First-principles data

At the CHGNet 0.3.0 (machine-learned potential) level, Sc4AlN5 (No. 139) shows a volume of 11 Å³/atom.
At the SevenNet-0+D3(BJ) (machine-learned potential) level, SnSrZr2O6 (No. 65) shows a volume of 14 Å³/atom.
At the LDA level, Se (No. 221) (started as R-3m) shows a volume of 21 Å³/atom. When Se (P21/c) is measured, the volume is 29.25 Å³/atom (150 K, diffraction).
According to vdW-DF, Hf2N2O (No. 36) has a volume of 21 Å³/atom.
According to PBE+D3(BJ), MoReSe4 (No. 187) has a volume of 19 Å³/atom.
At the WC level, L12 AuCu3 (Pm-3m) shows a volume of 13 Å³/atom. Experiment gives it a volume of 13.08 Å³/atom (diffraction).
According to r2SCAN, Cd3SSe2 (Immm) has a volume of 22 Å³/atom.
According to r2SCAN+D3(BJ), SnS2 (No. 122) has a volume of 27 Å³/atom.
At the PET-OMAD-S (machine-learned potential) level, TaTiC2 (No. 123) shows a volume of 10 Å³/atom.
At the GFN1-xTB (tight binding) level, Ge9Si (No. 160) (-1% biaxial strain in the (0001) plane) shows a volume of 24 Å³/atom.
According to r2SCAN, HgZnO2 (No. 65) has a volume of 15 Å³/atom.
According to PET-OMat-S (machine-learned potential), Ga3Al3As2Sb4 (Cm) has a volume of 28 Å³/atom.
According to Tersoff (force field), BC8 Ge has a volume of 21 Å³/atom. When Ge (Fd-3m) is measured, the volume is 22.63 Å³/atom (298 K, diffraction).
At the PBE level, HfZrO4 (No. 109) shows a volume of 13 Å³/atom.
At the LDA level, rutile HfO2 shows a volume of 12 Å³/atom. When HfO2 (P21/c) is measured, the volume is 11.53 Å³/atom (diffraction).
At the PBE level, Sr2PtTeO6 (No. 87) (at 6 GPa) shows a volume of 13 Å³/atom.
According to PBEsol, B2 ErZn has a volume of 22 Å³/atom.
According to GFN1-xTB (tight binding), InGaAl2P4 (No. 160) (+1.5% uniaxial strain along [0001]) has a volume of 23 Å³/atom.
According to r2SCAN, hcp Mg (+1.5% biaxial strain in the (10-10) plane) has a volume of 23 Å³/atom. Measurements on unstrained Mg (P63/mmc) find a volume of 23.79 Å³/atom (diffraction).
According to AM05, SnSi2O6 (C2) (at 4 GPa) has a volume of 13 Å³/atom.
At the rVV10 level, GeBi3SbS7 (No. 156) shows a volume of 26 Å³/atom.
According to PBEsol, AgInB2C2 (No. 164) (at 3 GPa) has a volume of 11 Å³/atom.
According to PET-OMat-S (machine-learned potential), CoPd (C2/m) (-1% biaxial strain in the (100) plane) has a volume of 13 Å³/atom.
According to r2SCAN, Tl (P63/mmc) (at 3 GPa) has a volume of 28 Å³/atom. Experimentally, Tl (P63/mmc) at ambient pressure has a volume of 28.04 Å³/atom (5 K, diffraction).